CSe<sub>2</sub> [Cmce] (at 6 GPa) was studied in HSE06+D3, where its computed E<sub>g</sub>^dir equals 1.800 eV.
Si<sub>5</sub>C [Imm2] (at 3 GPa) was studied in GFN1-xTB (tight binding) (remark: doubtful: so small a gap may close between the k-points), where its computed E<sub>g</sub> equals 0.05 eV.
Within r2SCAN meta-GGA, In<sub>2</sub>AlGaSe<sub>4</sub> [C2] is found to have a computed E<sub>g</sub>^dir of 1.696 eV.
Within DFT (PBEsol), SrCaTe<sub>6</sub> [P-4] is found to have a softest optical mode frequency at q = 0 (negative if unstable) of 26.79 cm-1.
Within PET-MAD-S 1.6 (machine-learned potential), TiMg [P4/nmm] is found to have a volume per atom of 19.7 Å3/atom.
Within SG4, K<sub>2</sub>InF<sub>5</sub> [P4/mmm] is found to have a softest optical mode frequency at q = 0 (negative if unstable) of -74.15 cm-1, a ⟨ε<sub>∞</sub>⟩ of 1.896, a zero-frequency electronic refractive index (directional average) of 1.377 and a linear birefringence (e-ray index minus o-ray index) of 0.032.
Within r2SCAN meta-GGA, Sn<sub>4</sub>HgPbS<sub>2</sub>Te<sub>4</sub> [Cm] is found to have an incompressibility of 21 GPa.
Within r2SCAN+rVV10, Ge4 S1 Se1 Te2 [No. 6] is found to have an electron effective mass m* of 0.22 m₀.
Within r2SCAN meta-GGA, Sc2AsTe [R-3m] is found to have an enthalpy of formation of -1.53 eV/atom.
HfW<sub>3</sub>B<sub>4</sub> [Pmm2] was studied in HSE06 hybrid DFT, where its D(E) averaged from about 0.2 eV below to about 0.2 eV above E<sub>F</sub> equals 0.265 states/eV per atom.
Within r2SCAN meta-GGA, BaCaF4 [I41/amd] (on the lattice of SrCaF4) is found to have a computed E<sub>g</sub>^dir of 7.985 eV.
Within MS-B86bl, WP<sub>2</sub> [Cmc2<sub>1</sub>] (+2% biaxial strain in the (001) plane) is found to have a volume per atom of 15.0 Å3/atom. Experiment gives unstrained WP2 (Cmc21) a volume of 14.64 Å³/atom (diffraction).
Within MACE-MPA-0 (machine-learned potential), AlScCu<sub>2</sub>O<sub>2</sub>Te<sub>2</sub> [P4mm] is found to have an enthalpy of formation of -1.42 eV/atom.
CsRbK<sub>2</sub>Au<sub>2</sub>Bi<sub>2</sub> [Pm] was studied in r2SCAN+D3(BJ)-ATM (remark: doubtful: it includes the strain energy of another functional's geometry), where its ΔH<sub>mix</sub> relative to CsK<sub>3</sub>Au<sub>2</sub>Bi<sub>2</sub> (Pm) and CsRb<sub>3</sub>Au<sub>2</sub>Bi<sub>2</sub> (Pm) equals 7.265 meV/atom.
Ni2CuMg3 [P-3m1] was studied in PET-OMat-S (machine-learned potential) (remark: without LO-TO splitting), where its top zone-centre optical mode equals 295 cm-1.
Within PET-OMAD-S (machine-learned potential), BaCa<sub>2</sub>La [P4/mmm] (remark: without LO-TO splitting) is found to have a top zone-centre optical mode of 133 cm-1.